| Compound | Space group | System | Theory | Remark | Mean atomic volume [A^3/atom] | observed |
|---|---|---|---|---|---|---|
| ZnTe | F-43m | - | CHGNet 0.3.0 (machine-learned potential) | - | 30 | volume 28.08 Å³/atom (diffraction) |
| PdNaPSe4 | I4/mcm, No. 140 | - | PET-OMAD-S (machine-learned potential) | - | 26 | - |
| S (sulfur) | P3_121, No. 152 | ε_biax = +2.4% in the (11-20) plane | PBE+D3(BJ) | - | 24 | unstrained S (Fddd): volume 26.15 Å³/atom (293 K, diffraction) |
| HfZrSr2O6 | P4/mmm, No. 123 | - | PBE | - | 14 | - |
| InF3 | Pm-3m | - | PBEsol | - | 18 | InF3 (R-3c): volume 15.19 Å³/atom (diffraction) |
| Ta2ScYO8 | P2, No. 3 | - | SevenNet-l3i5+D3(BJ) (machine-learned potential) | - | 12 | - |
| PtZrSe4 | P2/c, No. 13 | ε_biax = -0.5% in the (100) plane | PET-MAD-S 1.6+D3(BJ) (machine-learned potential) | - | 23 | - |
| ordered In0.5Al0.5P | R3m, No. 160 | - | PET-OMat-S (machine-learned potential) | - | 24 | - |
| Ti2HfPb3O9 | P4mm, No. 99 | - | r2SCAN | doubtful: it relaxed to a cell whose proportions differ from the given one's by over 8% | 13 | - |
| SbF3 (antimony trifluoride) | Fm-3m, No. 225 | - | SevenNet-l3i5 (machine-learned potential) | - | 12 | SbF3 (Ama2): volume 16.76 Å³/atom (diffraction) |
| 2H-tin disulfide | P-3m1, No. 164 | - | LDA | - | 22 | - |
| Al2GaInO6 | R3, No. 146 | +1% uniaxial deformation along [0001] | r2SCAN+D3(BJ) | - | 10 | - |
| CuAg2Mo2 | I4mm, No. 107 | - | PBE | - | 16 | - |
| B5P3As2 | R3m, No. 160 | +1.5% uniaxial deformation along [0001] | PET-OMAD-S (machine-learned potential) | - | 13 | - |
| Zn4CdMgS6 | R3m, No. 160 | ε_biax = -0.5% in the (11-20) plane | LDA | - | 20 | - |
| WZrN2 | P-6, No. 174 | ε_biax = -1% in the (0001) plane | PET-OMat-S (machine-learned potential) | - | 12 | - |
| HgCdSTe | R3m, No. 160 | - | LDA | - | 29 | - |
| WRuCuAl | Pmmm | at 5 GPa | r2SCAN | - | 14 | - |
| AuLi3 | Fm-3m, No. 225 | - | PET-OMat-S (machine-learned potential) | - | 15 | volume 15.64 Å³/atom (diffraction) |
| ZrWTe4 | P2_1/m, No. 11 | - | PBE+D3(BJ) | - | 27 | - |
| AgO (silver(I,III) oxide) | P4_2/mmc, No. 131 | ε_biax = +0.8% in the (001) plane | r2SCAN | - | 15 | unstrained AgO (C2/c): volume 13.33 Å³/atom (diffraction) |
| MoTaC2 | P4/mmm, No. 123 | +1% uniaxial deformation along [110] | r2SCAN+D3(BJ) | - | 11 | - |
| InScY2N4 | Cm, No. 8 | ε_biax = -2% in the (001) plane | PBEsol | - | 13 | - |
| Al2YLaO6 | P4/mmm, No. 123 | external pressure of 20 GPa | PET-OMat-S (machine-learned potential) | - | 10 | - |